r²SCAN+D3(BJ) gives 1T-NbTe₂ (under 0.5 GPa pressure) (remark: without LO-TO splitting) an ω_max(Γ) of 266 cm⁻¹. In the lab, NbTe2 (monoclinic distorted 1T, C2/m) at ambient pressure shows a highest zone-centre phonon of 254.1 cm⁻¹ (Raman spectroscopy).
r²SCAN+D3(BJ) predicts that SrMgC₂O₆ (space group R3̄) ((0001)-plane biaxial strain: -1%) (remark: without LO-TO splitting) has an ω_max(Γ) of 1466 cm⁻¹.
PBEsol+D3(BJ) predicts that cubic SrCl₂ (uniaxial strain ε = -1.6% along [110]) (remark: without LO-TO splitting) has an ω_max(Γ) of 194 cm⁻¹.
MACE-MPA-0 (machine-learned potential) gives La₂AgCu (space group Fm3̄m) (remark: without LO-TO splitting) an ω_max(Γ) of 96 cm⁻¹.
PBEsol gives YScCuAg (space group P4mm) (remark: without LO-TO splitting) an ω_max(Γ) of 211 cm⁻¹.
HSE06 predicts that Sr₂HfO₄ (space group Pbam) ((001) plane strained biaxially by +3%, remaining dimensions unchanged) (remark: without LO-TO splitting) has an ω_max(Γ) of 612 cm⁻¹.
HSE06 predicts that LaCuO (space group P4/nmm) (lattice parameters set to LaAuO values) (remark: without LO-TO splitting) has an ω_max(Γ) of 444 cm⁻¹.
PET-OMAD-S (machine-learned potential) gives HfZr3C4 (space group Cm) (on the lattice of HfZr3B4) (remark: without LO-TO splitting) an ω_max(Γ) of 501 cm⁻¹.
PET-OMat-S (machine-learned potential) predicts that CaScNi2As2 (space group P-3m1) (remark: without LO-TO splitting) has an ω_max(Γ) of 261 cm⁻¹.
PBEsol predicts that Cd₆SnO₈ (space group Fm3̄m) (remark: without LO-TO splitting) has an ω_max(Γ) of 528 cm⁻¹.
PET-MAD-S 1.6 (machine-learned potential) gives Hg5Se2Te3 (space group R3m) (on the lattice of Cd5Se2Te3) (remark: without LO-TO splitting) an ω_max(Γ) of 173 cm⁻¹.
r²SCAN predicts that monteponite (CdO) ((001) plane strained biaxially by +1.6%, remaining dimensions unchanged) (remark: without LO-TO splitting) has an ω_max(Γ) of 266 cm⁻¹. In the lab, unstrained CdO (rocksalt, Fm-3m) shows a highest zone-centre phonon of 262 cm⁻¹ (infrared measurements).